* CoCu4 (C2/m), Ni substituting for Cu (next to 2 Co and 10 Cu), 4.17% Ni: DFT (PBEsol) electronic density of states near the Fermi level (within about 0.4 eV) 0.733 states/eV per atom, spin polarisation near the Fermi level -50.97 %, net spin magnetic moment per cell 8.373 μB, maximum atom-resolved spin moment 1.394 μB
* MoSiC2 (R3m, no. 160), Bi_{Si}, site fraction 1/7: DFT (r2SCAN) (remark: doubtful: the average over energy may be far from the value at the Fermi level itself, and can even change the other way) electronic density of states near the Fermi level (within about 0.4 eV) 0.435 states/eV per atom
* TaSiCSn (Pmm2, no. 25), Al_{Ta}, 25% Al-doped: vdW-DF-C09 electronic density of states near the Fermi level (within about 0.4 eV) 0.407 states/eV per atom
* ordered Hf0.25Zr0.5Ti0.25N (P4/mmm, no. 123), neutral V_{Zr}, 32-atom host supercell: DFT (PBE) electronic density of states near the Fermi level (within about 0.4 eV) 0.377 states/eV per atom
* Ni6In2BiSb (Pmm2, no. 25), Mn_{Ni} (next to 1 Bi, 2 In, 6 Ni and 2 Sb), 16.7% Mn-doped: DFT (PBE) electronic density of states near the Fermi level (within about 0.4 eV) 0.689 states/eV per atom, spin polarisation near the Fermi level -15.46 %, net spin magnetic moment per cell 3.127 μB, maximum atom-resolved spin moment 2.510 μB
* Hf4ZrNbN6 (P3m1), neutral Nb-on-Hf antisite (site 3 of 4), 36-atom cell: DFT (r2SCAN) electronic density of states near the Fermi level (within about 0.4 eV) 0.278 states/eV per atom
* A15 Zr3Sn (Pm-3n, no. 223): DFT (PBEsol) electronic density of states near the Fermi level (within about 0.4 eV) 1.260 states/eV per atom
* NbSiC2 (P3m1), Sb substituting for Si (site 1 of 3), 1 in 9: DFT (r2SCAN) electronic density of states near the Fermi level (within about 0.4 eV) 0.337 states/eV per atom
* TiHf2Si6 (C222, no. 21), neutral V_{Hf}, 36-atom host supercell: DFT (PBE) electronic density of states near the Fermi level (within about 0.4 eV) 0.429 states/eV per atom
* Si2CGe (P-4m2, no. 115), neutral V_{C}, 32-atom host supercell: GFN1-xTB (tight binding) electronic density of states near the Fermi level (within about 0.4 eV) 0.266 states/eV per atom
* CsCoCl3 (P63/mmc, no. 194): optB88-vdW (remark: doubtful) electronic density of states near the Fermi level (within about 0.4 eV) 0.564 states/eV per atom, spin polarisation near the Fermi level -88.47 %
* IrO2 (Cmmm, no. 65), neutral V_{O} (site 1 of 2), 24-atom simulation cell, +1% equibiaxial strain parallel to (110): DFT (PBE) electronic density of states near the Fermi level (within about 0.4 eV) 0.502 states/eV per atom
* Co3NiFe8 (Pm-3m, no. 221), In_{Fe}, site fraction 1/16: DFT (r2SCAN) electronic density of states near the Fermi level (within about 0.4 eV) 0.561 states/eV per atom, spin polarisation near the Fermi level -50.97 %, net spin magnetic moment per cell 53.66 μB, maximum atom-resolved spin moment 3.016 μB
* CoPtSi2 (Pmc21), Au substituting for Pt, 25% Au: MS2 electronic density of states near the Fermi level (within about 0.4 eV) 0.237 states/eV per atom
* Au (Fm-3m), Co substituting for Au, 1 in 27: DFT-LDA electronic density of states near the Fermi level (within about 0.4 eV) 0.482 states/eV per atom, spin polarisation near the Fermi level -28.25 %, net spin magnetic moment per cell 1.891 μB, maximum atom-resolved spin moment 1.640 μB
* bcc Fe: DFT (r2SCAN) electronic density of states near the Fermi level (within about 0.4 eV) 0.711 states/eV per atom, spin polarisation near the Fermi level -54.71 %, maximum atom-resolved spin moment 2.747 μB; vs experimental value: ordered moment 2.2 μB (for Fe, by neutron scattering)
* NbWC2 (P-6m2, no. 187), neutral W_{Nb}, 32-atom host supercell: DFT (PBEsol) electronic density of states near the Fermi level (within about 0.4 eV) 0.366 states/eV per atom
* WGeSi (Amm2): DFT (PBEsol) electronic density of states near the Fermi level (within about 0.4 eV) 0.200 states/eV per atom
* W7Ta (P-4m2, no. 115): LAK electronic density of states near the Fermi level (within about 0.4 eV) 0.421 states/eV per atom
* Na2Au (I4/mcm, no. 140), neutral V_{Na}, 24-atom host supercell: DFT (PBEsol) electronic density of states near the Fermi level (within about 0.4 eV) 0.311 states/eV per atom
* ordered Ge0.9Sn0.1 (R3m, no. 160): DFT (PBEsol) electronic density of states near the Fermi level (within about 0.4 eV) 0.062 states/eV per atom
* Mo3CrN4 (P-3m1, no. 164), Co_{Cr}, site fraction 1/4: DFT (PBEsol) electronic density of states near the Fermi level (within about 0.4 eV) 0.478 states/eV per atom, spin polarisation near the Fermi level 0.88 %, net spin magnetic moment per cell 4.551 μB, maximum atom-resolved spin moment 1.656 μB
* MgAl3Si8 (R-3m, no. 166): WC electronic density of states near the Fermi level (within about 0.4 eV) 0.290 states/eV per atom, enthalpy of mixing ΔH_mix from the R-3m end members MgSi2 and AlSi2 12.06 meV per atom
* Pt3Ni5Ge2Si2 (P3m1): DFT (PBE) electronic density of states near the Fermi level (within about 0.4 eV) 0.427 states/eV per atom
* Ti2Ag (I4/mmm, no. 139), In_{Ag}, site fraction 1/9: DFT-LDA electronic density of states near the Fermi level (within about 0.4 eV) 0.832 states/eV per atom
* NiCu2Al3 (P2/m, no. 10), neutral Cu_{Ni}, 24-atom host supercell: DFT (r2SCAN) electronic density of states near the Fermi level (within about 0.4 eV) 0.206 states/eV per atom
* Hf3Ge2 (P4/mbm, no. 127), neutral V_{Ge}, 30-atom host supercell: DFT (PBEsol) electronic density of states near the Fermi level (within about 0.4 eV) 0.711 states/eV per atom
* NbWMo2Se8 (P-6m2, no. 187), neutral W_{Se} (site 4 of 4), 36-atom host supercell: r²SCAN+rVV10 electronic density of states near the Fermi level (within about 0.4 eV) 0.350 states/eV per atom
* AgCuCd (Imma, no. 74): DFT (PBE) electronic density of states near the Fermi level (within about 0.4 eV) 0.333 states/eV per atom
* Cd3SSe2 (P-3m1, no. 164), Al_{Cd} (next to 6 Se), site fraction 1/12: SCAN electronic density of states near the Fermi level (within about 0.4 eV) 0.070 states/eV per atom
* BaPtSi3 (I4mm, no. 107), Cs_{Ba}, site fraction 1/5: DFT (r2SCAN) electronic density of states near the Fermi level (within about 0.4 eV) 0.321 states/eV per atom
* MoPI (P63mc, no. 186), Se_{I}, site fraction 1/8: r²SCAN+rVV10 electronic density of states near the Fermi level (within about 0.4 eV) 0.259 states/eV per atom